orthorhombic MnFe₃Ni₈ (Fmmm), +3% shear strain between [001] and [010]
functional: hybrid DFT (HSE06)
magnetic moment: 1.6 μB/atom

Ir2RhTe8 (P-1)
functional: hybrid DFT (HSE06)
remark: doubtful: it includes the strain energy of another functional's geometry
formation energy: -0.4 eV/atom

InGaSSe, two-dimensional (2D) nanosheet, +1.5% biaxial strain in its plane
functional: DFT (r2SCAN)
calculated smallest direct gap: 2.543 eV

monoclinic Ba₅YO₆ (C2/m)
functional: DFT (LDA)
calculated band gap: 0.0 eV

rhombohedral Ti₃Nb₃Pt₂ (R32)
functional: WC
density of states within about 0.2 eV of the Fermi level: 0.660 states/eV per atom

trigonal GaAl₃B₂N₆ (P3m1)
functional: HSE06@PBE
calculated smallest direct gap: 5.010 eV

orthorhombic CsO₂Cl (Cmcm), -3% biaxial strain in the (100) plane
functional: hybrid DFT (HSE06)
longest distance from Cs to its first shell of neighbours: 3.327 Å
strain normal to the (100) plane: 2.713 %

tetragonal PbHg₄Te₅ (I-4m2)
functional: AM05
formation energy: -0.2 eV/atom

monoclinic strontium orthovanadate (C2), -0.8% biaxial strain in the (001) plane
functional: hybrid DFT (HSE06)
calculated band gap: 5.2 eV
experimental value: unstrained Sr3V2O8 (R-3m): optical gap = 3.75 eV (powder, diffuse reflectance edge)

hexagonal Sc₄GaC₂Bi (P-6m2)
functional: r²SCAN+rVV10
formation energy: -0.8 eV/atom

monoclinic AgCuAuI₂Br₂ (C2)
functional: GFN1-xTB (tight binding)
remark: doubtful: it relaxed to a cell whose proportions differ from the given one's by over 8%
volume: 32 Å³/atom

Ag2CdGeS3Te (Cm)
functional: DFT (r2SCAN)
volume: 25 Å³/atom

orthorhombic Fe₄Co₃NiB₄ (Amm2)
functional: PET-OMat-S (machine-learned potential)
formation energy: -0.3 eV/atom

cubic MnRhCoSi (F-43m), -3% biaxial strain in the (001) plane, other dimensions held
functional: DFT (LDA)
density of states within about 0.2 eV of the Fermi level: 0.531 states/eV per atom
mean Fermi velocity: 3.590 10⁵ m/s
spin polarisation near the Fermi level: 0.55 %
largest spin moment on one atom: 3.055 μB
magnetocrystalline anisotropy (positive for an easy axis): 0.069 meV/atom
magnetocrystalline anisotropy per volume (positive for an easy axis): 0.989 MJ/m³

orthorhombic Ag₂SbGaSe₄ (Ama2)
functional: MVS
electron effective mass: 0.43 m_e

tetragonal Ru₂Mo₂Si₃Ge (P4mm), on the lattice of Co2Mo2Si3Ge
functional: BEEF-vdW
remark: doubtful
density of states within about 0.2 eV of the Fermi level: 0.611 states/eV per atom